GGA-PBEsol predicts that C15 HfV$_2$ [Fd-3m, No. 227] (+2% biaxial strain in the (001) plane) has a volume of 16 Å³ per atom. When unstrained HfV2 (Fd-3m) is measured, the volume is 16.87 Å³/atom (diffraction).
SevenNet-0 (machine-learned potential) predicts that A15 V$_3$Rh has a volume of 14 Å³ per atom. Measurements on it find a volume of 13.54 Å³/atom (diffraction).
rev-vdW-DF2 predicts that PbGe$_3$Te$_4$ [Pm, No. 6] has a volume of 29 Å³ per atom.
MACE-MPA-0 (machine-learned potential) predicts that TaNbCo$_6$ [P4/mmm, No. 123] (+2% uniaxial strain along [100]) has a volume of 12 Å³ per atom.
rev-vdW-DF2 predicts that InAlSeTe [P3m1, No. 156] (-0.8% biaxial strain in the (0001) plane) has a volume of 30 Å³ per atom.
rigid-ion Morse (force field) predicts that Ge$_3$SiO$_8$ [P2/m, No. 10] (+2% biaxial strain in the (100) plane) has a volume of 9 Å³ per atom.
LDA predicts that InGaS$_2$ [P-6m2, No. 187] has a volume of 23 Å³ per atom.
GGA-PBEsol predicts that CuCoTiO$_4$ [Imma, No. 74] (-1.5% biaxial strain in the (001) plane) has a volume of 10 Å³ per atom.
GGA-PBE gives CdCu$_2$O$_3$ [P3m1, No. 156] a volume of 13 Å³ per atom.
rev-vdW-DF2 predicts that GeBi4Te7 [P-3m1] (+0.5% biaxial strain in the (0001) plane) has a volume of 33 Å³ per atom.
r²SCAN predicts that TaNbC$_2$ [C2/m, No. 12] (-1.6% uniaxial strain along [001]) has a volume of 11 Å³ per atom.
rSCAN predicts that HfRuN$_2$ [P-6m2, No. 187] has a volume of 11 Å³ per atom.
GGA-PBEsol predicts that PtNiGeSi [P4mm] has a volume of 14 Å³ per atom.
LDA gives Al5GaN6 [P31m] (-4.5% uniaxial strain along [0001]) a volume of 10 Å³ per atom.
r²SCAN gives Ni (nickel) a volume of 11 Å³ per atom. As measured, it has a volume of 10.94 Å³/atom (diffraction).
GGA-PBEsol gives MgGa$_2$O$_4$ (magnesium gallium oxide) [R3m, No. 160] a volume of 10 Å³ per atom.
MACE-MPA-0 (machine-learned potential) gives TiAgAl [P3m1, No. 156] a volume of 17 Å³ per atom.
LDA gives KHgSb [P6$_3$/mmc, No. 194] a volume of 32 Å³ per atom.
GGA-PBEsol gives Ga$_5$As$_3$Sb$_2$ [Cm, No. 8] (-2.4% biaxial strain in the (001) plane) a volume of 24 Å³ per atom.
MS2 gives CaTiO$_3$ (calcium titanium oxide) [Amm2, No. 38] a volume of 12 Å³ per atom. Experimentally, CaTiO3 (Pnma) has a volume of 11.17 Å³/atom (298 K, diffraction).
PET-OMAD-S (machine-learned potential) gives V$_2$WN$_3$ [P-62c, No. 190] a volume of 9 Å³ per atom.
PET-OMat-S+D3(BJ) (machine-learned potential) predicts that alpha-quartz silicon dioxide (-2% biaxial strain in the (0001) plane) has a volume of 12 Å³ per atom. When unstrained SiO2 (P3221) is measured, the volume is 12.55 Å³/atom (diffraction).
GGA-PBEsol gives gamma titanium monoaluminide a volume of 16 Å³ per atom.
GGA-PBE predicts that Sr2TiSnO6 [Fm-3m] (+1% biaxial strain in the (110) plane) has a volume of 13 Å³ per atom.